DFT results

diamond cubic Si [Fd-3m] by PBEsol => bulk elastic modulus 94 GPa [experimental value: bulk modulus = 97.9 GPa (diamond, isothermal)]
Cd3ZnS2TeSe [Pm], superlattice with 1/1 periodicity by Stillinger-Weber (force field) => bulk elastic modulus 61 GPa
Mg3Sb2As2P2 [P-42m], superlattice with 2/2 periodicity by PET-OMAD-S (machine-learned potential) => bulk elastic modulus 49 GPa
SrH2 [Fm-3m] by PET-OMat-S+D3(BJ) (machine-learned potential) => bulk elastic modulus 36 GPa [experimental value: SrH2 (P63/mmc): bulk modulus = 42.4 GPa (extrapolated to zero pressure from above about 7 GPa, at room temperature, by x-ray diffraction under compression, on a powder)]